Simulation summary

Calculations on a Bi_Se center (site 2 of 4) in AgFeGa₄Se₈ (P1) (site fraction 1/16) with PET-OMat-S (machine-learned potential) yield a substitution energy E_sub of 1.2 eV.
With GGA-PBEsol, we obtain for the (110) surface of InN (F-43m) (8.8 Å film) an average nearest-neighbour interatomic distance of 2.111 Å, a film thickness measured between the outermost atomic centers of 7.143 Å and a smallest interatomic separation of 2.054 Å.
With GGA-PBEsol, we obtain for TiSiC₂ (P3m1) a cell parameter a of 3.241 Å, a c-axis length of 5.044 Å, a ρ of 3.617 g/cm³, an average nearest-neighbour interatomic distance of 1.912 Å and a smallest interatomic separation of 1.879 Å.
With PBE+D3(BJ), we obtain for the (110) surface of α-Ca (film thickness 9.8 Å) a workfunction of 2.8 eV. In the lab, Ca (Fm-3m) shows a work function of 2.87 eV.
Calculations on ordered Mg₀.₂₅Cd₀.₂₅Zn₀.₅S (P3m1) with PET-OMat-S (machine-learned potential) (remark: without LO-TO splitting) yield a top zone-centre optical mode of 368 cm^-1.
With HSE06@PBE, we obtain for a Cd_Zn center in zinc-blende ZnTe (site fraction 1/16) a calculated largest spacing between adjacent energy levels near the Fermi level of 2.156 eV and a calculated E_gap (HOMO-LUMO) of 2.156 eV. As measured, undoped ZnTe (cubic, F-43m) has a band gap of 2.26 eV (300 K).
Calculations on CoCuAl (F4̄3m) with GGA-PBE yield a cell parameter a of 5.548 Å.
With GGA-PBE, we obtain for the (101̄1) surface of Au₄Ag (R3̄m) (film thickness 5.0 Å) an average nearest-neighbour interatomic distance of 2.791 Å, a film thickness measured between the outermost atomic centers of 3.998 Å and a smallest interatomic separation of 2.782 Å.
Calculations on a nanosheet of ordered In₀.₅Ga₀.₅S (P3̄m1) (layer count 3) with r2SCAN+D3(BJ) yield a direction-averaged hole mass mh (harmonic mean) of 6.552 m₀.
With DFT-LDA, we obtain for a neutral V_Mo center in TiMoSi₄ (P2/c) (supercell of 24 atoms) a D(E) averaged from about 0.4 eV below to about 0.4 eV above EF of 0.368 states/eV per atom.
Calculations on a Cl_S center (site 4 of 7) in ordered WS₁.₇₅Se₀.₂₅ (Cm) (site fraction 1/14) with DFT-LDA (remark: doubtful: it includes the strain energy of another functional's geometry) yield a substitution energy E_sub of 1.4 eV.
Calculations on S substituting for Se in Cu3SbSe4 (I-42m) (1 in 16) with GGA-PBE yield a D(E) averaged from about 0.4 eV below to about 0.4 eV above EF of 0.443 states/eV per atom.
Calculations on a nanosheet of In₅GaTe₃Se₃ (Cm) (layer count 1) with PBE0@PBE (remark: doubtful) yield a CBM depth below vacuum of 3.5 eV.
With WC, we obtain for SbAs₃ (R3̄m) (remark: doubtful: it includes the strain energy of another functional's geometry) a ΔH_mix from the R3̄m end members Sb and As of 24.52 meV/atom.
With rev-vdW-DF2, we obtain for a sheet of PdSeO3 (P21/m) (2 layers) a cleavage energy Ecl of 0.4 J m-2.
With GGA-PBEsol, we obtain for ScSiGeNbO₈ (I4̄m2) a ρ of 4.699 g/cm³, an average nearest-neighbour interatomic distance of 1.751 Å, a cell parameter a of 6.545 Å, a c-axis length of 6.049 Å, an average distance from Si to its 4 nearest neighbors of 1.638 Å and an average distance from Ge to its 4 nearest neighbors of 1.738 Å.
Calculations on the (100) surface of TaAsP (C2/m) (16.1 Å film) with MACE-MPA-0+D3(BJ) (machine-learned potential) yield a surface energy σ of 2.0 J m-2.
With GGA-PBE, we obtain for the (010) surface of Lu2YN3 (Immm) (9.6 Å film) a surface energy σ of 1.1 J m-2.
Calculations on the (112̄0) surface of CoNiCu (P3m1) (film thickness 4.9 Å) with r²SCAN yield a calculated bandgap energy of 0.0 eV.
With GGA-PBEsol, we obtain for ordered Ge₀.₇₅Si₀.₂₅O₂ (C2) (remark: doubtful: it includes the strain energy of another functional's geometry) a formation enthalpy of -1.9 eV/atom.
Calculations on a sheet of WMo2S3Se3 (Cm) (2 layers) with PBE+D3(BJ) yield a direction-averaged hole mass mh (harmonic mean) of 1.141 m₀.
With GGA-PBE, we obtain for Ge substituting for Al in RuAl (R-3m) (under -1.5% of biaxial strain in the (111) plane, 1 in 16) (remark: doubtful: it includes the strain energy of another functional's geometry) a substitution energy E_sub of 0.5 eV.
With PBE+D3(BJ), we obtain for a nanosheet of ordered In₀.₅Ga₀.₅Se (P3m1) (layer count 3) an average nearest-neighbour interatomic distance of 2.571 Å, a z_max − z_min of the atomic positions of 21.41 Å and an average interlayer distance d of 8.147 Å.
Calculations on Hf₂TiSi₃C₆ (Cm) with GGA-PBEsol (remark: doubtful) yield a direction-averaged hole mass mh (harmonic mean) of 1.125 m₀.